Calculated properties

With MACE-MPA-0 (machine-learned potential), we obtain for In3NPAs in P3m1 a volume of 23.6 A^3/atom.

As measured, Si3N4 (phase not stated) has a mean surface energy of 1.8 J/m² (clean powder). Calculations on the (0001) β-silicon nitride surface (slab thickness = 4.4 Å) with MACE-MPA-0 (machine-learned potential) yield a surface formation energy of 2.65 J m⁻².

With DFT-LDA, we obtain for germanium in P6_3/mmc (remark: doubtful) a density of states N(E) averaged over approximately E_F ± 0.4 eV of 0.451 states/eV per atom.

Calculations on HfSi3O8 in C2 with DFT (PBEsol) yield a cell length a of 7.480 Å, a cell length b of 7.627 Å and a unit-cell parameter c of 7.527 Å.

With DFT (PBEsol), we obtain for Hf3AsPS3 in P-6 a calculated E_gap of 0.00 eV.

Calculations on the (110) Al2NiCo surface in P4/mmm (slab thickness = 8.0 Å) with DFT (PBEsol) yield a surface formation energy of 2.05 J m⁻².

Experimentally, RuMnAs (P-62m) has a saturation moment per atom of 1.3 μB (Fe2P type). Calculations on RuMnAs in P-62m with DFT-LDA yield a net magnetic moment μ of 1.30 Bohr magnetons per atom.

Calculations on a neutral Li interstitial in Ge2SiN4 in I-42d (28-atom cell) with DFT (PBE) yield a largest displacement of a host atom of 0.224 Å.

Calculations on the (010) NiCoSi2 surface in Pmn2_1 (slab thickness = 15.4 Å) with WC yield a density of states N(E) averaged over approximately E_F ± 0.2 eV of 0.579 states/eV per atom.

Calculations on AlGaAs2 in Pmc2_1 with MACE-MPA-0 (machine-learned potential) yield a volume of 23.6 A^3/atom.

Calculations on the (11-20) Cd2SnSe2Te surface in P3m1 (slab thickness = 8.4 Å) with DFT (PBE) yield an E_vac − E_VBM of 4.40 eV.

With PBE+D3(BJ), we obtain for a (001) film of Cu (about 7 Å thick, with Al for the outermost Cu) a work function φ of 4.47 eV.

Calculations on an Au substitutional on Mg in rutile magnesium fluoride in P4_2/mnm (biaxial ε_∥ = +1.5% on (001), doping level 1/8) with r2SCAN meta-GGA yield a net μ_spin per cell of 1 μB and a largest local magnetic moment (spin contribution) of 0.639 μB.

Calculations on H2InCrO4 in Pm with DFT (PBE) yield a cell length a of 4.500 Å, a cell length b of 3.164 Å and a unit-cell parameter c of 5.149 Å.

With DFT (PBEsol), we obtain for the (101) Co2BaAs2 surface in I4/mmm (slab thickness = 3.7 Å) a work function φ of 4.23 eV.

Calculations on the (010) surface of ZrP2 in Pnma (5.2 Å film) with DFT (PBEsol) yield a density of states N(E) averaged over approximately E_F ± 0.2 eV of 0.247 states/eV per atom.

Calculations on Nb2W3C2N3 in P3m1 with MS2 (remark: doubtful: it includes the strain energy of another functional's geometry) yield an E_form of -0.46 eV/atom.

With PBE+D3(BJ), we obtain for a two-dimensional structure of GaInSe2 in C2/m (2L) an E_vac − E_VBM of 5.28 eV.

Calculations on the (11-20) Al2Ga3P2As3 surface in R3m (slab thickness = 8.0 Å) with SevenNet-l3i5 (machine-learned potential) yield a surface formation energy of 0.66 J m⁻².

Calculations on a neutral Li-on-Nb antisite defect in LiGeNbO5 in Pnma (32-site supercell) with DFT (PBEsol) yield a net μ_spin per cell of 4 μB and a largest local magnetic moment (spin contribution) of 1.084 μB.

With DFT (PBEsol), we obtain for the (11-20) TiWC2 surface in R-3m (slab thickness = 7.6 Å) a surface formation energy of 3.43 J m⁻².

Calculations on a two-dimensional structure of Sb2SeTe2 in Pm (1-layer slab) with DFT-LDA yield a directionally averaged hole effective mass (harmonic mean) of 0.595 m0.

With PW91, we obtain for the (110) CuHf surface in Pm-3m (slab thickness = 11.3 Å) a surface formation energy of 1.67 J m⁻².

With DFT (PBE), we obtain for the (110) fluorite-type CuAl2 surface (slab thickness = 8.2 Å) (remark: doubtful) a density of states N(E) averaged over approximately E_F ± 0.2 eV of 0.538 states/eV per atom.

With PET-OMat-S (machine-learned potential), we obtain for AuLa in Cmcm an E_form of -0.85 eV/atom.

Measurements on bulk ZrO2 (monoclinic, P21/c) find a smallest direct gap of 5.3 eV (electron energy loss spectroscopy). With DFT (PBEsol), we obtain for the (010) monoclinic zirconia surface (slab thickness = 5.2 Å) a calculated minimum direct energy gap of 2.233 eV.

With DFT-LDA, we obtain for the (010) surface of rammelsbergite (NiAs2) in Pnnm (5.8 Å film) a density of states N(E) averaged over approximately E_F ± 0.2 eV of 0.815 states/eV per atom.

With DFT-LDA, we obtain for the (110) elpasolite ScKCs2Cl6 surface (slab thickness = 11.7 Å) a CBM depth below vacuum of 3.20 eV.

With PET-OMAD-S (machine-learned potential), we obtain for Pd4Se4Te3S in P1 a Voigt–Reuss–Hill shear modulus of 22.35 GPa, a VRH-averaged elastic modulus E of 61.75 GPa, a frequency of the highest optical mode at Γ in the computed cell of 263.3 cm^-1, a Poisson's ratio from the Hill-averaged bulk and shear moduli of 0.381, a longitudinal wave velocity of the polycrystalline aggregate of 3.891 km/s and a polycrystalline shear wave velocity of 1.704 km/s.

With DFT (PBEsol), we obtain for NiCu5 in Cmmm an E_form of 0.00 eV/atom.

In experiments on AlN (P63mc), the band gap is 6.2 eV (wurtzite, 298 K). With GLLB-SC, we obtain for aluminum nitride a calculated minimum direct energy gap of 6.450 eV.

With DFT (PBE), we obtain for a Pt substitutional on Ni in NiCo2Fe3 in P-3m1 (1-in-6 replacement) a substitution energy of -0.21 eV.